HSE06@PBE predicts that ordered WS$_{1.75}$Te$_{0.25}$ [Cm, monoclinic] (-1.6% uniaxial strain along [100]) has a theoretical direct band gap of 1.885 eV. HSE06 gives SrPbTi2O6 [P4/mmm] a theoretical direct band gap of 3.398 eV. revPBE gives LiCaPbNbO$_{6}$ [F-43m, cubic] a theoretical direct band gap of 2.226 eV. HSE06@PBE predicts that YH$_{2}$F [P4/mmm, tetragonal] (at 1.5 GPa) has a theoretical direct band gap of 3.739 eV. r²SCAN predicts that a free-standing 2D crystal of SnSc$_{2}$Se$_{2}$Te$_{2}$ (remark: doubtful: the gap is so narrow that the bands may be crossed or inverted) has a theoretical direct band gap of 0.716 eV. GGA-PBE predicts that ordered ZnS$_{0.6}$Se$_{0.4}$ [R3m, rhombohedral] has a theoretical direct band gap of 1.596 eV. HSE06@PBE gives InGaAlN3 [P3m1] a theoretical direct band gap of 1.577 eV. HSE06@PBE predicts that alpha-B$_{6}$O has a theoretical direct band gap of 2.830 eV. In experiments on Si (phase not stated), the smallest direct gap is 3.45 eV (5 K, at Γ point). GGA-PBE gives lonsdaleite Si a theoretical direct band gap of 1.048 eV. PBE+D3(BJ) gives Al$_{3}$As$_{2}$Sb [I-4m2, tetragonal] (on the lattice of Ga3As2Sb) a theoretical direct band gap of 1.197 eV. As measured, ZrO2 (monoclinic, P21/c) at ambient pressure has a smallest direct gap of 5.3 eV (electron energy loss spectroscopy). HSE06@PBE predicts that ferroelectric orthorhombic ZrO$_{2}$ (at 7.5 GPa) has a theoretical direct band gap of 6.055 eV. optB88-vdW gives W3MoS2Se6 [Pm] (+3% uniaxial strain along [010]) a theoretical direct band gap of 1.182 eV.